{"formula": "Hf₃IrAu₂Al₃", "sg": "P6̄2m, hexagonal", "case": "pair: Au Ir", "xc": "PET-MAD, in a cluster expansion on structures that the potential relaxed and DFT didn't", "order–disorder Tc (MLIP cluster expansion) [K]": 2380, "antisite fraction at 1000 K from an MLIP-based cluster expansion [%]": 2.2, "energy of ordering from the cluster expansion of a machine-learned force field [meV per atom]": 47}
{"formula": "BaLa₃SnSe₃", "sg": "Pm3̄m, cubic", "xc": "r²SCAN+rVV10", "V/N [Å^3/atom]": 31.8}
{"formula": "MgNiPb", "sg": "Pnma, orthorhombic", "xc": "r2SCAN", "width of the hyperbolic energy window [eV]": 0.00, "chroma C*": 7, "lightness L*": 71, "redness (a*)": 5, "colour coordinate b*": -5, "minimum plasma frequency over polarization directions [eV]": 4.10}
{"formula": "Ca₂PtTe₂Cl₄", "sg": "P3̄m1, trigonal", "xc": "HSE06", "theoretical energy band gap [eV]": 1.29}
{"formula": "CsRh₃PbS₂", "sg": "R3̄m, rhombohedral", "case": "temperature: 1200", "xc": "PET-MAD, by classical dynamics at 300 K", "coefficient of linear thermal expansion (CLTE) at room temperature from MD simulations using a universal machine-learning potential [10⁻⁶/K]": 17.0}
{"formula": "Mg₂PdPt", "sg": "I4/mmm, tetragonal", "xc": "PBEsol", "electrical resistivity at 300 K [μΩ·cm]": 3.0}
{"formula": "Mn₂ZnAs₂", "sg": "P2/m, monoclinic", "xc": "r2SCAN", "largest atomic magnetic moment [μ_B]": 4.09, "μ_0M_s [T]": 0.00, "lowest energy among non-FM spin configurations, referenced to FM [meV per magnetic atom]": -293}
{"formula": "CsLiCl2", "sg": "P4/nmm", "xc": "PBEsol, Reuss's bound at 300 K", "Reuss-averaged bulk modulus at room temperature (PBEsol) [GPa]": 15.4}
{"formula": "Cd(OH)Br", "sg": "P63mc", "xc": "r²SCAN+rVV10", "E_form [eV/atom]": -1.16}
{"formula": "NaCdF₃", "sg": "R3c, rhombohedral", "xc": "r2SCAN", "magnetic moment [μ_B/atom]": 0.00}
{"formula": "K₂NaBP₂", "sg": "Ibam, orthorhombic", "xc": "r2SCAN", "low-frequency dielectric constant": 11.1}
{"formula": "RbNa₂Nb₃O₉", "sg": "Pmc2₁, orthorhombic", "xc": "r²SCAN+rVV10", "low-frequency dielectric constant": 106.1}
{"formula": "PdB", "sg": "Fm3̄m, cubic", "xc": "r2SCAN", "density [g cm⁻³]": 8.69, "cohesive energy per atom [eV/atom]": 4.72, "electronic density of states at the Fermi level N(EF) [per eV per atom]": 0.37}
{"formula": "Li₂MgCdSb₂", "sg": "I4̄2d, tetragonal", "xc": "HSE06", "theoretical minimum direct energy gap [eV]": 1.60}
{"formula": "laitakarite (Bi₄Se₃)", "xc": "vdW-DF-cx", "V/N [Å^3/atom]": 29.8, "experiment": "volume = 30.08 Å³/atom (diffraction)"}
{"formula": "Th₂Hg", "sg": "I4/mcm, tetragonal", "xc": "PBEsol", "300 K nanowire resistivity for a square cross section 8 nm on a side [μΩ·cm]": 36.8}
{"formula": "BiCl₃", "sg": "P6₃22, hexagonal", "xc": "r²SCAN+D4, averaged at 300 K", "⟨mh*⟩ [mₑ]": 1.36}
{"formula": "ZnHfF6", "sg": "P42/m", "xc": "r²SCAN, of the electrons alone, at long wavelengths", "refractive index n": 1.619, "birefringence Δn": 0.005}
{"formula": "Ba₂LaN₂Cl", "sg": "Cm, monoclinic", "case": "treated as non-magnetic", "xc": "r²SCAN+rVV10", "E_form [eV/atom]": -1.61}
{"formula": "SmMo₂Si₂C", "sg": "P4/mmm, tetragonal", "xc": "PBEsol", "PBEsol temperature derivative of pressure at constant volume and 300 K [MPa/K]": 4.10, "absolute value of the average CLTE at room temperature, calculated with PBEsol [10⁻⁶/K]": 7.5}
{"formula": "Cu₂GaTe₂I", "sg": "I4̄m2, tetragonal", "xc": "r²SCAN+rVV10", "magnetic moment [μ_B/atom]": 0.00}
{"formula": "NbOBr₂", "sg": "Cm, monoclinic", "xc": "rev-vdW-DF2", "theoretical energy band gap [eV]": 0.80}
{"formula": "Li₂HgGeTe₄", "sg": "I4̄, tetragonal", "xc": "r²SCAN with spin-orbit coupling", "r2SCAN spin splitting at the conduction band minimum [meV]": 7, "r2SCAN Rashba coefficient αR at the CBM [eV Å]": 0.24, "fraction of the CBM spin texture along a single axis (r2SCAN) [%]": 88, "overall weight of one spin axis in the CB-edge spin texture with the r2SCAN meta-GGA [%]": 50, "r2SCAN VBM valley splitting [meV]": 0.000}
{"formula": "AgHg₂AsBr₂", "sg": "Pna2₁, orthorhombic", "xc": "r2SCAN", "density [g cm⁻³]": 6.90, "energy relative to competing phases [meV per atom]": 19, "cohesive energy per atom [eV/atom]": 1.90}